Computed values

r²SCAN gives RhMn$_{5}$ in P-62m, hexagonal (remark: without LO-TO splitting) a top zone-centre optical mode of 277 cm-1.
r2SCAN+SOC gives SnHf$_{2}$Sb$_{3}$ in P-4m2, tetragonal an enthalpy of formation of -0.4 eV/atom.
PBEsol gives monoclinic ordered Mg₀.₇₅Cd₀.₂₅S₀.₂₅Se₀.₂₅Te₀.₅ in No. 8 (at a pressure of 3 GPa) an ε(0) of 8.
HSE06 gives Zn$_{4}$SnTe$_{5}$ in P3m1, trigonal (remark: doubtful: the run may have ended in a false, metastable or unconverged electronic or spin state) a computed minimum direct energy gap of 1.003 eV.
SevenNet-0+D3(BJ) (machine-learned potential) gives MgSc2GeO6 in R3 an enthalpy of formation of -2.9 eV/atom.
r²SCAN gives CdZn₂SeTeS in Cm (remark: without LO-TO splitting) a top zone-centre optical mode of 299 cm-1.
HSE06 gives TaWSi2C4 in P3m1 a min. optical phonon freq. at Γ (imag. as negative) of 76.65 cm-1.
PET-MAD-S 1.6 (machine-learned potential) gives AlSnInSc in Pmmm, orthorhombic (remark: without LO-TO splitting) a top zone-centre optical mode of 234 cm-1.
rVV10 gives ordered Hf$_{0.5}$Ti$_{0.5}$Se$_{2}$ in P2/m, monoclinic (under 1 GPa) (remark: without LO-TO splitting) a top zone-centre optical mode of 257 cm-1.
HSE06 predicts that Ba3Ti2Te6 in I4/mmm has a net magnetization of 0.2 μB per atom.
BEEF-vdW predicts that In2Ga2N3As in Pmm2 (on the lattice of In2Al2N3As) has an electronic density of states near the Fermi level (within about 0.2 eV) of 0.113 states/eV per atom.
PET-OMat-S (machine-learned potential) predicts that RhCsTe$_{2}$ in R-3m, rhombohedral has a min. optical phonon freq. at Γ (imag. as negative) of 38.16 cm-1, an orientation-averaged phonon thermal conductivity at 300 K of 1.720 W/(m·K), an in-plane (⊥ c) lattice thermal conductivity at 300 K of 2.108 W/(m·K), a lattice thermal conductivity in the c direction at 300 K of 0.942 W/(m·K) and an average κ$_{L}$ at 300 K (isotopically pure) of 1.726 W/(m·K).
r²SCAN gives InAlCa in I4/mmm, tetragonal a computed E$_{gap}$ of 0.0 eV.
LDA (VWN) gives TaTi$_{2}$Ge in Fm-3m, cubic (lattice parameters set to Ti$_{2}$TaSn values) a computed E$_{gap}$ of 0.0 eV.
PBEsol predicts that Pb2ZrTiO6 in Cm has an enthalpy of formation of -2.4 eV/atom.
PET-OMat-S (machine-learned potential) gives GaZn$_{2}$Ti$_{3}$ in P4/mmm, tetragonal (-0.75% isotropic strain within the (001) plane) a min. optical phonon freq. at Γ (imag. as negative) of 101.3 cm-1.
r2SCAN+SOC gives Hg$_{3}$BeTeS$_{3}$ in R3m, rhombohedral (remark: doubtful) a harmonic mean of the directional hole effective masses of 0.289 m0.
PBEsol gives L12 InPt$_{3}$ in Pm-3m, cubic (under uniaxial strain of +1.2% in the [001] direction) a V/N of 16 Å³/atom. Experimentally, unstrained InPt3 (Pm-3m) has a volume of 15.86 Å³/atom (diffraction).
LDA gives NiNb$_{5}$ in Cmmm, orthorhombic a computed E$_{gap}$ of 0.0 eV.
PET-OMat-S (machine-learned potential) predicts that Mg3Cu3S4Te2 in P3m1 (at 4 GPa) has a V/N of 21 Å³/atom.
PBEsol gives Ga$_{2}$Au$_{2}$ScBa in P-3m1, trigonal (remark: without LO-TO splitting) a top zone-centre optical mode of 216 cm-1.
r²SCAN predicts that NaCa2SbO in P4/mmm has an effective mass of electrons of 0.19 m0.
LDA gives HfCuSi2 in P4/nmm (+2.4% biaxial strain in the (001) plane, other dimensions held) a computed E$_{gap}$ of 0.0 eV.
PBEsol gives AlSiP in Cm, monoclinic a V/N of 20 Å³/atom.